formula & space group & system & expt. & theory & remark & result \\
\hline
TiVGe & I4/mmm & (001) surface, 6.9 Å film & - & v2-sregTM & - & density of states within about 0.2 eV of the Fermi energy 0.832 states/eV per atom \\
LaIr2B2C & I4/mmm & (100) facet, 7.7 Å film & - & v2-sregTM & - & workfunction 4.14 eV \\
In2Al6As3Sb5 & R3m & neutral As_{Sb} (site 3 of 5), 48-atom cell, from the pure elements & - & DFT-HSE06 & doubtful: it includes the strain energy of another functional's geometry & energy of formation -0.51 eV \\
MgPtCuIn & F-43m & - & - & r2SCAN+SOC & - & density of states within about 0.2 eV of the Fermi energy 0.283 states/eV per atom; mean carrier speed at the Fermi energy 11.29 10⁵ m/s \\
AgTaS3 & Cmcm & Mg substituting for Ag, 1 in 6 & - & DFT-r2SCAN & - & substitution energy -1.70 eV \\
Sc3Zr5N8 & R-3m & As_{N} (next to 3 Sc and 3 Zr), 1 in 16 & - & DFT-HSE06 & - & substitution energy 4.48 eV \\
Y6Ga2Al & P-62m & (10-10) facet, 20.2 Å film & - & DFT-HSE06 & - & calculated E_gap 0.00 eV \\
Ti2V2Mn & I4/mmm & (110) facet, 8.5 Å film & - & DFT-HSE06 & doubtful: it includes the strain energy of another functional's geometry & surface formation energy 2.76 J/m² \\
Hf3Ti2C5 & Immm & neutral C vacancy (site 3 of 3), 30-atom cell & - & MVS & - & density of states within about 0.4 eV of the Fermi energy 0.154 states/eV per atom \\
Cu4Ag2Al9 & C2 & - & - & DFT-r2SCAN & - & average distance from Ag to its 12 nearest neighbors 2.755 Å; average distance from Cu to its 12 nearest neighbors 2.720 Å \\
BaN3Cl & P21/m & - & - & DFT-r2SCAN & - & median photon energy of the optical transitions 8.553 eV \\
MgAl2SnO6 & R3 & - & - & DFT-r2SCAN & - & average volume per atom 9.7 A^3/atom \\
Ni7Si & Fm-3m & neutral C_{i}, 32-atom cell & - & DFT-r2SCAN & - & density of states within about 0.4 eV of the Fermi energy 0.905 states/eV per atom; DOS spin polarization near EF -53.47 %; maximum local spin moment 0.846 μ_B \\
Sr3InAlSi2 & Imm2 & (010) facet, 9.5 Å film & - & DFT-HSE06 & doubtful: it includes the strain energy of another functional's geometry & surface formation energy 0.80 J/m² \\
CdSnGe2O7 & Imma & neutral Va_{O} (site 1 of 4), 44-atom cell, from the pure elements & - & BLYP & doubtful: it includes the strain energy of another functional's geometry & energy of formation 2.92 eV \\
Ag3Te & P63/mmc & (0001) surface, 7.1 Å film & - & DFT-HSE06 & doubtful: it includes the strain energy of another functional's geometry & surface formation energy 0.50 J/m² \\
Nb2W2S5Se3 & P1 & - & - & r2SCAN+rVV10 & - & density of states within about 0.4 eV of the Fermi energy 0.361 states/eV per atom \\
SrVO3 & P2_1/m & Sb_{V}, 1 in 6 & - & DFT-PBEsol & - & total spin moment per cell 4 μ_B; maximum local spin moment 0.688 μ_B \\
rhombohedral CrCl3 & - & - & optical gap = 1.76 eV (single crystal, low-temperature absorbance) & DFT-HSE06 & - & calculated E_gap 3.83 eV \\
W5Mo4 & C2/m & (100) surface, 18.9 Å film & - & PET-OMAD-S (machine-learned potential) & - & surface formation energy 4.05 J/m² \\
CsYSnCl6 & P312 & Se_{Cl}, 2.78% Se & - & DFT-PBEsol & - & total spin moment per cell 1 μ_B; maximum local spin moment 0.232 μ_B \\
YbPdPb & P-62m & (10-10) facet, 13.5 Å film & - & DFT-r2SCAN & - & surface formation energy 0.99 J/m² \\
NbCo & P2_1/m & - & - & DFT-r2SCAN & - & average volume per atom 14.2 A^3/atom \\
AuInBi & P3m1 & - & - & DFT-HSE06 & doubtful & density of states within about 0.2 eV of the Fermi energy 0.340 states/eV per atom \\